DFT results

hexagonal GdCr3Si2 (P6/mmm, No. 191); DFT-r2SCAN; ρ_calc 6.11 g/cm^3; E_coh 4.25 eV atom⁻¹; N(EF) 0.45 per eV per atom
cubic perovskite EuPdH3; DFT-PBE; ρ_calc 7.87 g/cm^3; E_compound − E_competing phases -123 meV per atom; E_coh 3.02 eV atom⁻¹; N(EF) 0.50 per eV per atom
orthorhombic TiAl2 (Cmmm, No. 65); the RPA on formation and cohesion (on PBEsol's orbitals); RPA cohesive energy 4.02 eV atom⁻¹
BiTaO4 (C2/c); DFT-r2SCAN; ρ_calc 9.52 g/cm^3; E_compound − E_competing phases 39 meV per atom; E_coh 5.95 eV atom⁻¹; vs lab value: BiTaO4 (phase not stated): density = 9.149 g/cm³ (from XRD lattice parameters)
rhombohedral silver tantalate (AgTaO3) (R-3c, No. 167); r2SCANh; mean atomic volume 12.0 Å³/atom; vs lab value: AgTaO3 (R3c): volume = 12.10 Å³/atom (diffraction)
Cs2NiPdCl6 (Fm-3m); r2SCAN+U+rVV10; ρ_calc 4.37 g/cm^3; E_compound − E_competing phases 60 meV per atom
SrFe2N3 (Cmc21); DFT-r2SCAN; net magnetization 0.00 Bohr magnetons per atom
orthorhombic Ni3Si3Se2S (Pmn21, No. 31); DFT-PBE; net magnetization 0.00 Bohr magnetons per atom
sudburyite (PdSb) (P63/mmc); DFT-r2SCAN; calculated energy gap 0.00 eV; vs lab value: band gap = 0 eV (B8_1, a metal, no gap)
monoclinic CaFe3O6 (C2/m, No. 12); DFT-r2SCAN (remark: the magnetic order is undecided); largest atomic magnetic moment 3.80 μ_B; magnetisation μ0M 0.37 T; energy gain of the FM state over the most stable alternative spin configuration -56 meV per magnetic atom
tetragonal strontium metavanadate (SrV2O6) (I4/mmm, No. 139); r2SCAN+rVV10; formation energy -2.65 eV atom⁻¹
CsTlCl2 (Fm-3m); HSEsol; formation energy -1.53 eV atom⁻¹